LaZnSn2Si [I4mm] | DFT-PBEsol | lowest zone-centre optic mode frequency (negative when imaginary): 52.36 1/cm
SrZn2CdGa [#107] | DFT-PBEsol | (ρλ)_ab: 11.79 10⁻¹⁶ Ω m² | ρλ figure of merit for c-axis transport: 13.31 10⁻¹⁶ Ω m² | ν (Hill average): 0.313 | longitudinal wave speed cL in a polycrystal: 3.710 km s⁻¹ | polycrystalline transverse sound velocity: 1.935 km s⁻¹ | ΘD (elastic): 232.7 K
Mg2ZnO3 [I4/mmm] | rigid-ion Morse (force field) | volume: 9.4 A^3/atom
CaNb2Pt2 [#139] | MS-B86bl | calculated band gap Eg: 0.00 eV
Ta3MoC4 [#47] | DFT-HSE06 | ΘD (elastic): 633.2 K
Ga2O3 (gallium sesquioxide) [#160], -1.5% (0001) biaxial strain | B1WC | calculated band gap Eg: 3.68 eV [observed: unstrained Ga2O3 (beta (monoclinic), C2/m): band gap = 4.7 eV (XPS O 1s energy loss)]
Sc2InN [#166] | DFT-HSE06 | K0: 110 GPa
AgZn2InO4 [#121], uniaxially strained by -2% along [110] | DFT-HSE06 | calculated lowest direct band-gap energy E_dir: 1.179 eV | strain-induced change in total energy: 1.507 meV atom⁻¹ | axial stress under uniaxial loading (tensile positive): -1.747 GPa
Y3BiO4Se2 [Amm2] | revTPSS | calculated band gap Eg: 1.79 eV
C2Cl4S2 [P21/c] | evGW0@PBEsol | calculated band gap Eg: 5.60 eV
HfNiRhIn [#216], keeping the HfRuRhIn lattice | HISS | DOS near EF (about ±0.2 eV): 0.509 states/eV per atom | spin polarisation in the vicinity of the Fermi level: -16.71 % | largest single-site spin moment (m_max): 0.221 μ_B
BiGaF6 [#148] | SevenNet-l3i5 (machine-learned potential) | ΔHf: -2.57 eV atom⁻¹
LuSc5N6 [#164] | PET-MAD-S 1.6 (machine-learned potential) (remark: without LO-TO splitting) | highest phonon wavenumber at q = 0 (without LO–TO splitting): 661 1/cm
spinel cadmium aluminum oxide, shear strain of +3% between the [110] and [001] directions | DFT-r2SCAN | calculated lowest direct band-gap energy E_dir: 3.276 eV
Pt2AgAu5 [#139], uniaxially strained by -2% along [110] | EAM (force field) (remark: without LO-TO splitting) | highest phonon wavenumber at q = 0 (without LO–TO splitting): 168 1/cm
HfZr4Cu [#123] | r2SCAN+SOC | DOS near EF (about ±0.4 eV): 1.078 states/eV per atom
Hg2GeSnBi4 [#82] | DFT-HSE06 | volume: 36.6 A^3/atom
TiTa2Si2 [#127] | DFT-PBEsol | DOS near EF (about ±0.2 eV): 0.289 states/eV per atom | Hill shear modulus: 136.2 GPa | E_VRH: 334.5 GPa | single-crystal elastic constant C11: 381.2 GPa | single-crystal elastic constant C12: 103.0 GPa | single-crystal elastic constant C13: 135.3 GPa
Y2Au2Te [#38] | DFT (LDA) | DOS near EF (about ±0.4 eV): 0.808 states/eV per atom
VMoF6 [#148], +2.25% strain along [11-20], no Poisson relaxation | DFT-PBEsol | net magnetic moment μ: 0.62 μB/atom
TiMoZn4 [#123] | DFT-HSE06 | K0: 121 GPa
WMo2S5Te [Cm] | DFT (LDA) | orientationally averaged effective hole mass (harmonic average): 0.842 m₀
YScCu2O4 [#164] | EV93 | one-third of the trace of the high-frequency dielectric tensor: 5.271 | n_avg (long-wavelength limit, mean over directions): 2.296 | optical birefringence (extraordinary minus ordinary): -0.162
In3Ga2Al2As7 [I-4m2] | PET-MAD-S 1.6+D3(BJ) (machine-learned potential) | lowest zone-centre optic mode frequency (negative when imaginary): 40.37 1/cm | orientation-averaged phonon thermal conductivity at room temperature: 15.70 W/m-K | κ_lat ⊥ c at room temperature: 19.07 W/m-K | directionally averaged lattice thermal conductivity at room temperature without isotope scattering: 15.78 W/m-K